DFT results

DFT (PBEsol) predicts that GeSi7 [R3m] (+1.6% biaxial strain in the (0001) plane) has an effective mass of electrons of 0.27 m₀.
DFT (PBEsol) predicts that WAl4 [I4/m] has an electronic density of states near the Fermi level (within about 0.2 eV) of 0.519 states/eV per atom.
HSE03 gives BaAl₂ZrO₆ [R32] a calculated direct band gap of 4.336 eV.
DFT (PBE) predicts that Ca₂CrO₄ [I4/mmm] (+3% isotropic strain within the (001) plane) has an electronic density of states near the Fermi level (within about 0.2 eV) of 0.507 states/eV per atom, a spin polarization near the Fermi level of 99.59 %, a maximum site-projected spin moment of 1.829 μB, an E_strained − E_unstrained of 16.47 meV per atom and an average in-plane stress (σ_xx + σ_yy)/2 (tensile > 0) of 6.685 GPa.
r2SCAN meta-GGA gives B₂NP [Ima2] (remark: doubtful: it includes the strain energy of another functional's geometry) a total energy with respect to the R3m-ordered phase of -12.85 meV per atom.
DFT (PBEsol) gives Ba₂ZrTiO₆ [Fm3̄m] (under uniaxial strain of +0.5% in the [001] direction) a density of 6.229 g/cm^3, an average nearest-neighbor distance of 2.174 Å, a shortest Ti nearest-neighbour distance of 1.980 Å, a longest Ti bond length in the first coordination shell of 1.995 Å and an average strain perpendicular to the loading direction of -0.116 %.
DFT (PBEsol) predicts that TaNb₃V₂C₆ [C2/m] has a unit cell dimension a of 10.18 Å, a b-axis lattice constant of 3.084 Å, a c of 8.701 Å, a density of 8.511 g/cm^3, an average nearest-neighbor distance of 2.136 Å and an angle between the a and c axes of the conventional cell of 115.1 °.
PBE0@PBE predicts that a two-dimensional crystal of SnGeHf₂O₆ (+0.5% in-plane biaxial strain) has a calculated direct band gap of 5.413 eV.
SevenNet-l3i5 (machine-learned potential) predicts that ZrNi₄Ag [F4̄3m] has a ΔE_f of -0.4 eV/atom.
r2SCAN meta-GGA predicts that YScInN₃ [P3m1] (remark: doubtful: it includes the strain energy of another functional's geometry) has a ΔE_f of -1.3 eV/atom.
PBE+U gives Eu2PtCu2Si5 [Ibam] an average volume per atom of 17 Å³ per atom.
rSCAN predicts that Al₂ScIn₃N₆ [C2] has an effective mass of electrons of 0.21 m₀.
GW (G0W0 from PBE) gives AsSbSTe₂ [R3m] (under 1 GPa pressure) (remark: doubtful: the step to a band edge, which was taken from another method's bands, may not hold here) a calculated direct band gap of 0.329 eV.
MACE-MPA-0 (machine-learned potential) gives RhFeCoSi [F4̄3m] a bulk modulus K of 230 GPa.
DFT (PBEsol) predicts that Mg₂ZnO₃ [I4/mmm] (under uniaxial strain of +0.8% in the [100] direction) has an average volume per atom of 10 Å³ per atom.
DFT (PBE) predicts that Zn₂SnGeO₆ [R3] has a calculated direct band gap of 1.697 eV.
DFT (PBEsol) gives Pt2In3Ga [P-4m2] an average volume per atom of 21 Å³ per atom.
PET-OMAD-S (machine-learned potential) predicts that Sn2PO4Cl [Ama2] (+0.8% biaxial strain in the (001) plane) has an average volume per atom of 17 Å³ per atom. As measured, unstrained Sn2PO4Cl (Ama2) has a volume of 17.37 Å³/atom (diffraction).
PET-OMat-S+D3(BJ) (machine-learned potential) gives Rb₂MnF₆ [Fm3̄m] (+1.6% isotropic strain within the (111) plane) an E_strained − E_unstrained of 0.766 meV per atom and an average in-plane stress (σ_xx + σ_yy)/2 (tensile > 0) of 0.431 GPa.
MACE-MPA-0 (machine-learned potential) gives LaBiAl₂O₆ [P4/mmm] a ΔE_f of -2.8 eV/atom.
PBEsol+D3(BJ) gives NaICl₂ [R3̄m] an effective mass of electrons of 0.87 m₀.
DFT (PBEsol) gives NbWO₅ [I4mm] (under 20 GPa pressure) a unit cell dimension a of 5.226 Å, a c of 6.859 Å, a density of 6.324 g/cm^3, an average nearest-neighbor distance of 1.819 Å and a mean distance d_avg of the 5 nearest atoms from the Nb site of 1.900 Å.
optB88-vdW predicts that CdHgSSe [P3m1] (-1% isotropic strain within the (0001) plane) has a lowest ω_opt(Γ) (< 0 if imaginary) of 23.00 cm⁻¹.
PBEsol+SOC gives a two-dimensional crystal of ordered Sn₀.₅Ge₀.₅Se (remark: doubtful) an EA of 3.8 eV.